Calculated properties

We ran r2SCAN+rVV10 on TlHgSbTe3 (Cmcm) and found that its average volume per atom is 32 Å^3/atom. We ran DFT-PBE on La2MgHfO6 (lanthanum magnesium hafnium oxide) (I4/m) and found that its average volume per atom is 13 Å^3/atom. We ran DFT (r2SCAN) on CsAlF4 (cesium aluminum fluoride) (C2/c) and found that its average volume per atom is 18 Å^3/atom. Measurements on CsAlF4 (P-62m) find a volume of 16.12 Å³/atom (diffraction). When Ru2Rh3 (P-3m1) is calculated with DFT (r2SCAN), the average volume per atom is 14 Å^3/atom. When Li17Mn7SeO25 (C2) is calculated with r2SCAN+U, the average volume per atom is 8 Å^3/atom. When Ce2ThN (cerium thorium nitride) (P4/nmm) is calculated with DFT (r2SCAN), the average volume per atom is 23 Å^3/atom. When C5H8O4Se2 (P1) is calculated with r2SCAN+D4, the average volume per atom is 11 Å^3/atom. When PbLu2TiO6 (lead lutetium titanium oxide) (P2_1/m) is calculated with DFT (r2SCAN), the average volume per atom is 15 Å^3/atom. When LaY6Pd3 intermetallic (P6_3mc) is calculated with DFT-PBE, the average volume per atom is 28 Å^3/atom. We ran DFT (r2SCAN) on KFe(CN)2 (C2/m) and found that its average volume per atom is 16 Å^3/atom. When Li5OBr3 (Cmmm) is calculated with DFT-PBE, the average volume per atom is 19 Å^3/atom. When Cs4Sb2S5 (C2) is calculated with DFT (r2SCAN), the average volume per atom is 40 Å^3/atom.